DFT results

Formula; Symmetry; Method; Volume per atom [Å^3/atom]; experimental value
tetragonal CsFe₂P₂; I4/mmm, No. 139; GGA-PBEsol; 20; -
Al2O3; P21/c; HSE; 10; Al2O3 (R-3c): volume 8.47 Å³/atom (diffraction)
Sc8BiSbTe6; Fmm2; GGA-PBEsol; 25; -
tetragonal SrPtZn; P4/nmm, No. 129; r²SCAN; 23; -
pyrite-type ruthenium oxide; -; GGA-PBEsol; 9; RuO2 (P42/mnm): volume 10.45 Å³/atom (diffraction)
Sc3AuGa2; P4/mmm; SOGGA; 18; -
monoclinic Ga₃AlSe₂S₂; Cm, No. 8; PET-MAD-S 1.6+D3(BJ) (machine-learned potential); 23; -
trigonal Ca₃Cu₆As₃Sb₂P; P31m, No. 157; MACE-MPA-0 (machine-learned potential); 21; -
monoclinic Cd₂Si₂PAs₃; C2, No. 5; vdW-DF-C09; 23; -
hexagonal Mg₆Y₂Zr; P6/mmm, No. 191; WC; 24; -
Ga2TeSe4; C2/m; LDA; 25; -
orthorhombic Y₂InN; Cmcm, No. 63; PET-OMat-S (machine-learned potential); 21; -
orthorhombic B₃AlNP₃; Amm2, No. 38; r2SCANh; 12; -
Ta2Pt4Ni3; C2/m; PET-OMat-S (machine-learned potential); 14; -
MgAs2O6; P-31m; HSE; 10; -
triclinic CsTiSeS₂; P-1, No. 2; PET-MAD-S 1.6+D3(BJ) (machine-learned potential); 30; -
trigonal Ba₃FeTaNbO₉; P3m1, No. 156; HSE; 14; -
orthorhombic MgZnGa₂Al₂O₈; Imm2, No. 44; SevenNet-0 (machine-learned potential); 10; -
orthorhombic Zn₆S₅Se; C222, No. 21; HISS; 20; -
monoclinic SrCa₅O₆; C2/m, No. 12; HSE; 14; -
Ta2Nb3; Fmmm; HSE; 18; -
orthorhombic AgCu₂In₄; Fmm2, No. 42; r2SCAN+D4; 19; -
monoclinic FePd₂Ni₅; C2/m, No. 12; SevenNet-0 (machine-learned potential); 12; -
trigonal Mg₂SeCl₂; P-3m1, No. 164; MACE-MPA-0+D3(BJ) (machine-learned potential); 21; -
orthorhombic Ti₂MoWGe₄Si₄; C222, No. 21; HISS; 14; -
tetragonal CuSnSb₂; I-42d, No. 122; r2SCAN+SOC; 30; -
tetragonal La₄PSeS₂; I-4m2, No. 119; GGA-PBEsol; 26; -
orthorhombic TiP₄; Cmmm, No. 65; rMS-RPBEl; 16; -
orthorhombic Li₂SiSe₂S; Cmc2₁, No. 36; HSE; 22; -
Ti5Al; Cmmm; vdW-DF2; 17; -
monoclinic Sn₂GeSi₄C₃; Cm, No. 8; r²SCAN; 15; -
YAlO3; Pmc21; r²SCAN; 11; YAlO3 (P63/mmc): volume 12.34 Å³/atom (diffraction)